Calculated properties

## delafossite AgAlO2 [#166]
DFT-r2SCAN results
unit-cell edge length a: 2.879 Å
unit cell dimension c: 18.38 Å
theoretical density: 6.299 g/cm^3
mean distance to the closest neighbouring atom: 1.965 Å
mean nearest-neighbour (NN) distance of aluminum for a coordination number of 6: 1.917 Å
measured: a = 2.887, c = 18.316 Å (3-layer polytype, powder XRD)

## ordered TlI0.5Cl0.5 [#38], (001)-plane biaxial strain: -0.5%
rVV10 results
unit-cell edge length a: 5.015 Å
b: 4.517 Å
unit cell dimension c: 12.55 Å
theoretical density: 6.674 g/cm^3
mean distance to the closest neighbouring atom: 3.165 Å
shortest Tl–neighbor distance in the first coordination shell: 3.026 Å